Computed values

Task: estimate the r2SCAN+rVV10 result for CaY2HfSe6 [C2/m, monoclinic].
Answer: calculated least direct gap 2.10 eV

Task: estimate the HSE06 result for cuprite cuprous oxide.
Answer: calculated least direct gap 1.96 eV, density 6.05 g/cm³ and energy above competing phases -13 meV/atom
Measurements on it find a band gap of 2.2 eV (cuprite) and a density of 6.14 g/cm³ (298 K).

Task: estimate the r2SCAN+U result for SrLaPrCo2ThO8 [P4mm, tetragonal] (remark: 4f levels left out).
Answer: calculated least direct gap 2.45 eV

Q: What does HSE06 give for CuAu-ordered InGaSb2?
A: The calculated least direct gap is 0.40 eV and the calculated band gap with spin-orbit coupling is 0.14 eV.
As measured, Ga0.5In0.5Sb (alloy, F-43m) has a band gap of 0.34 eV.

Q: What does r²SCAN give for Rb3Bi7O9Se3 [P6_3, hexagonal]?
A: The calculated least direct gap is 2.14 eV.

Task: estimate the HSE06 result for NaAlSe2 [I4/mcm, tetragonal].
Answer: calculated least direct gap 3.61 eV and calculated band gap with spin-orbit coupling 3.29 eV

Task: estimate the r²SCAN result for zinc oxide (ZnO) [F-43m, cubic].
Answer: calculated least direct gap 1.13 eV
Experiment gives ZnO (F-43m) a band gap of 3.27 eV (zinc blende).

Q: What does HSEsol give for Ba3Ge4S [Pnma, orthorhombic]?
A: The calculated least direct gap is 1.10 eV, the calculated band gap with spin-orbit coupling is 1.01 eV, the density is 5.16 g/cm³ and the energy above competing phases is 6 meV/atom.

Task: estimate the r2SCAN+U result for MgNi3O4 [P6_3mc, hexagonal].
Answer: calculated least direct gap 2.30 eV

Q: What does r²SCAN give for orthorhombic perovskite strontium zirconate [Pnma, orthorhombic]?
A: The calculated least direct gap is 4.31 eV.

Q: What does HSE06 give for MgBe3S4 [P3m1]?
A: The calculated least direct gap is 4.38 eV, the density is 2.39 g/cm³ and the energy above competing phases is 114 meV/atom.

Task: estimate the HSE06 result for ZrCuSiAs-type LaZnAsO [P4/nmm].
Answer: calculated least direct gap 1.31 eV and calculated band gap with spin-orbit coupling 1.19 eV
As measured, it has a band gap of 1.5 eV (tetragonal ZrCuSiAs-type, quoted from earlier work).

Q: What does HSE06 give for SmBr3 [Cmcm] (remark: 4f levels left out)?
A: The calculated least direct gap is 3.90 eV and the calculated band gap with spin-orbit coupling is 3.57 eV.

Task: estimate the HSE06 result for germanium monosulfide (GeS) [Ama2, orthorhombic].
Answer: calculated least direct gap 1.83 eV and calculated band gap with spin-orbit coupling 0.82 eV
In experiments on GeS (Pnma), the smallest direct gap is 1.6 eV (single crystal, room-temperature absorption) and the band gap is 1.65 eV.

Q: What does HSE06 give for La2NiPtO6 [P2_1/c, monoclinic]?
A: The calculated least direct gap is 3.63 eV, the density is 8.41 g/cm³ and the energy above competing phases is -47 meV/atom.

Q: What does HSE06 give for CrNb4V2SiO20 [Pm, monoclinic]?
A: The calculated least direct gap is 2.84 eV and the calculated band gap with spin-orbit coupling is 2.80 eV.